{"compound": "Li2SeO4", "space_group": "P4122", "method": "SCAN", "atomic volume [Å^3/atom]": 9.6, "expt.": "Li2SeO4 (R-3): volume 12.41 Å³/atom (diffraction)"}
{"compound": "Sn2Pt2SSe7", "space_group": "Cm, #8", "system": "atomically thin sheet, 2-layer stack", "method": "HSE06", "electron band mass [m₀]": 0.60}
{"compound": "In8PAs6Sb", "space_group": "Cm, #8", "method": "r2SCAN", "a [angstrom]": 29.46, "b-axis lattice constant [angstrom]": 4.333, "lattice parameter c [angstrom]": 7.501}
{"compound": "Cd2HgZn2Se5 (cadmium mercury zinc selenide)", "space_group": "R3m, #160", "system": "(11-20) face, d_slab = 4.2 Å", "method": "r2SCAN", "electron affinity (EA) [eV]": 3.77}
{"compound": "Nb4N5", "space_group": "I4/m", "method": "HSE12", "density of electronic states g(E) within roughly 0.4 eV on either side of the Fermi level [states/eV per atom]": 0.148}
{"compound": "NaRaIrH6 (sodium radium iridium hydride)", "space_group": "F-43m, #216", "system": "(1 1 0) face, d_slab = 11.2 Å", "method": "HSE06", "theoretical energy gap [eV]": 4.19}
{"compound": "LaScTi2O6", "space_group": "R3", "method": "r2SCAN", "net spin moment [μ_B/atom]": 0.20}
{"compound": "Ag2MnF6", "space_group": "C2/m", "method": "r2SCAN", "theoretical largest eigenvalue gap in the neighborhood of the Fermi level [eV]": 1.514, "theoretical energy gap between occupied and unoccupied states [eV]": 1.514}